Computed values

| crystal | space group | observed | functional | formation energy [eV/atom] |
|---|---|---|---|---|
| Ta4AlC3 | P63/mmc | - | vdW-DF-cx | -0.66 |
| marcasite-type ruthenium diantimonide | - | formation enthalpy = -50.4 kJ/mol (give or take 0.016, by direct synthesis calorimetry) | BLYP | -0.09 |